With HSE06 with spin-orbit coupling where it matters, over all directions, we obtain for HgZnBe₂Te₄ (I4̄) a CBM effective mass of 0.41 m₀.
Calculations on BiMgSiS₄ (P4/nnc) with r²SCAN yield an average volume per atom of 25.9 Å^3/atom.
Calculations on BaCd₁₇Pb (R3m) with r²SCAN yield a heat of formation of -0.09 eV atom⁻¹.
With r²SCAN, we obtain for the (112) surface of MgGa2SiN4 (I-42m) (remark: may be polar) a surface energy γ of 2.77 J/m².
Calculations on RhSbTe (P2₁3) (temperature: 600, bands: hse06, carriers: electrons, doping: 19) with perturbation theory (r2SCAN) yield an ε_inf specified in the AMSET settings of 23.2.
With r2SCAN+rVV10, we obtain for Cs₂GeSbS₄I (P2₁) an average volume per atom of 33.6 Å^3/atom.
Calculations on Cd₄SnGe₂SiAs₈ (P2) with r2SCAN+rVV10 yield a heat of formation of -0.15 eV atom⁻¹.
Calculations on zinc aluminum telluride (Pc) with HSE yield a theoretical lowest direct bandgap of 2.52 eV, a theoretical density of 4.78 g/cc and an energy relative to the most stable decomposition products of 6 meV atom⁻¹. Measurements on ZnAl2Te4 (I-4) find a density of 4.9 g/cm³.
With GGA-PBEsol, we obtain for HfTaN (P4/nmm) a theoretical density of 14.93 g/cc, an energy relative to the most stable decomposition products of 47 meV atom⁻¹ and a density of states at the Fermi energy of 0.49 per eV per atom.
With r2SCAN+rVV10, we obtain for digallium pentatelluride (P2₁/c) a bulk elastic modulus of 24 GPa.
Calculations on YZn₁₀Al₂ (Fmmm) with r²SCAN yield an intraband plasma energy at the r2SCAN level of 5.17 eV, a r2SCAN resistivity of a square wire of width 8 nm at room temperature of 27.4 uOhm cm, a ρph(77 K) from Ziman's formula with r2SCAN of 3.35 uOhm cm, a Drude mean free time of electrons at room temperature from the r2SCAN functional of 10.2 fs, a r2SCAN phonon-limited TCR at room temperature of 0.354 % per K and a ratio of the largest to the smallest principal resistivity calculated with r2SCAN of 1.46.
Calculations on κ-Ga2O3 (Pna21) with r2SCAN, of the electrons alone, at long wavelengths yield a birefringence of 0.026 and a refractive index n of 1.971. In experiments on Ga2O3 (Pna21), the refractive index is 1.94 (film, 185 nm, at 633 nm, spectroscopic ellipsometry).
With r2SCAN+rVV10, we obtain for a Tm₃S₄(201) slab (C2/m) a work function φ of 3.46 eV.
Calculations on Rb₃K₃BaPb₈O₁₂ (R3) (temperature: 300) with Boltzmann equation in PET-MAD, on a structure that the potential relaxed and DFT didn't yield a MLIP-BTE fraction of phonon thermal conductivity arising from intermode tunneling at room temperature of 34.63 %, a 4-phonon scattering normalised by total scattering for heat-transporting modes at room temperature (phonon Boltzmann equation, MLFF) of 7.2 %, a MLIP-BTE mean free path Λ50 at 50% thermal conductivity accumulation at room temperature of 24.6 nm, a BTE-calculated a-axis lattice thermal conductivity κL at room temperature using a machine learning potential (MLP) of 0.67 W m⁻¹ K⁻¹, a lattice contribution to the thermal conductivity along b at room temperature (Boltzmann transport, ML interatomic potential) of 0.67 W m⁻¹ K⁻¹ and a lattice thermal conductivity along the c axis at room temperature (BTE, MLIP) of 0.64 W m⁻¹ K⁻¹.
Calculations on a BeSiP₂(110) slab (Pna2₁) with r²SCAN (remark: may be polar) yield a surface energy γ of 1.13 J/m².
With r²SCAN, we obtain for samarium nitride (P6₃mc) an electronic dielectric constant of 6.77, a lowest zone-center optical phonon frequency of 135 cm⁻¹, a max. Gamma-point phonon frequency (incl. LO/TO splitting) of 579 cm⁻¹ and a mean infrared-active phonon frequency of 230 cm⁻¹.
Calculations on CaPtO₃ (Cmcm) with r²SCAN yield a bulk elastic modulus of 170 GPa.
Calculations on Sc₄NbN₅ (I4/m) with r²SCAN yield a net spin moment of 0.00 Bohr magnetons per atom.
Calculations on As₄Te₃S₃ (P1) with HISS yield a band gap calculated with HISS of 1.27 eV and a theoretical excess of the smallest direct bandgap over the fundamental bandgap at the HISS level of 0.32 eV.
Calculations on Co₄Sb₉As₃ (R3) with r2SCAN+rVV10, without spin-orbit coupling, over all directions yield a CBM effective mass of 0.90 m₀.
With r²SCAN, we obtain for Nd3N2S (P-3m1) a theoretical density of 7.11 g/cc, an energy relative to the most stable decomposition products of -6 meV atom⁻¹ and a density of states at the Fermi energy of 0.18 per eV per atom.
Calculations on Lu2Ge3O9 (P213) with r2SCANh yield an average volume per atom of 15.2 Å^3/atom.
Calculations on Ba₃CdCo₂O₆ (C2) with r2SCAN+U (remark: without scattering by spins) yield a lattice thermal conductivity along the a axis at room temperature from the Boltzmann transport equation with r2SCAN+U of 1.22 W m⁻¹ K⁻¹, a b-axis lattice thermal conductivity κl at room temperature from Boltzmann transport theory at the r²SCAN+U level of 1.40 W m⁻¹ K⁻¹, a phonon thermal conductivity in the c direction at room temperature from the BTE with r2SCAN+U force constants of 1.39 W m⁻¹ K⁻¹, a maximum directional κL at room temperature from the r2SCAN+U phonon Boltzmann transport equation of 1.40 W m⁻¹ K⁻¹ and an average κL at room temperature without isotope scattering (r2SCAN+U, phonon BTE) of 1.34 W m⁻¹ K⁻¹.
Calculations on a Ba₂YGaO₅(001) slab (P2₁/c) with r²SCAN yield a surface energy γ of 0.93 J/m².